Simulation summary

Ti2Al (P63/mmc) / PBEsol / V/N 16.1 Å³/atom
K3VO3S (P21/m, no. 11) / r²SCAN / V/N 20.7 Å³/atom
NSe2Br3 (Fmm2, no. 42) / r2SCAN+D4 / V/N 29.5 Å³/atom
Na3Mn2Si2O8 (P1, no. 1) / PBE / V/N 13.9 Å³/atom
Tl3CrO4 (Imm2) / r2SCAN+U / V/N 19.3 Å³/atom
YPt3 (P63/mmc) / PBE / V/N 17.8 Å³/atom; vs experiment: YPt3 (Pm-3m): volume = 16.84 Å³/atom (diffraction)
KNbMoO6 (Pm, no. 6) / r²SCAN / V/N 13.1 Å³/atom
Ba3InN (C2/m) / r2SCAN+rVV10 / V/N 35.2 Å³/atom